DFT results

HSE06 run on O'3-NaNiO2 [C2/m] finished: volume = 10 Å³ per atom [experiment: volume 9.98 Å³/atom (diffraction)]
rVV10 run on Tl4Ta2S11 [P-1] finished: volume = 26 Å³ per atom [experiment: volume 25.74 Å³/atom (diffraction)]
BLYP run on Rb2ZrF6 [P-3m1] finished: volume = 19 Å³ per atom [experiment: volume 17.60 Å³/atom (diffraction)]
r²SCAN run on HfAu3 [Pmmn] finished: volume = 18 Å³ per atom
rev-vdW-DF2 run on CeOs4P12 [Im-3] finished: volume = 16 Å³ per atom
r²SCAN run on aragonite-type lead(II) carbonate finished: volume = 14 Å³ per atom [experiment: volume 13.54 Å³/atom (diffraction)]
revPBE run on PrAlO3 [R-3c] finished: volume = 11 Å³ per atom [experiment: volume 10.78 Å³/atom (diffraction)]
PBEsol run on yttrium tritelluride [Cmcm] finished: volume = 29 Å³ per atom
optB88-vdW run on Cs4Ge(P2Se6)2 [Pca21] finished: volume = 32 Å³ per atom [experiment: volume 32.01 Å³/atom (293 K, diffraction)]
vdW-DF2 run on Ru2TiGe [Fm-3m] finished: volume = 15 Å³ per atom
HSE06+D3 run on RbBa2P5O15 [Pc] finished: volume = 15 Å³ per atom [experiment: volume 14.94 Å³/atom (173 K, diffraction)]
RPBE run on CaSi2B2O8 [Pnma] finished: volume = 11 Å³ per atom [experiment: volume 10.46 Å³/atom (diffraction)]